Calculated properties

BaCa3Se4 (Cmmm)
functional: SevenNet-l3i5+D3(BJ) (machine-learned potential)
atomic volume: 28.1 Å^3/atom

GaSb3SeTe5 (Pm)
functional: PET-OMat-S+D3(BJ) (machine-learned potential)
atomic volume: 29.4 Å^3/atom

SrPbMg2O2S2 (#156)
functional: r2SCAN+rVV10
atomic volume: 20.0 Å^3/atom

TiAu2 (#139), biaxially strained by +2.4% in the (100) plane
functional: HSE
atomic volume: 17.1 Å^3/atom
experiment: unstrained TiAu2 (I4/mmm): volume = 16.74 Å³/atom (diffraction)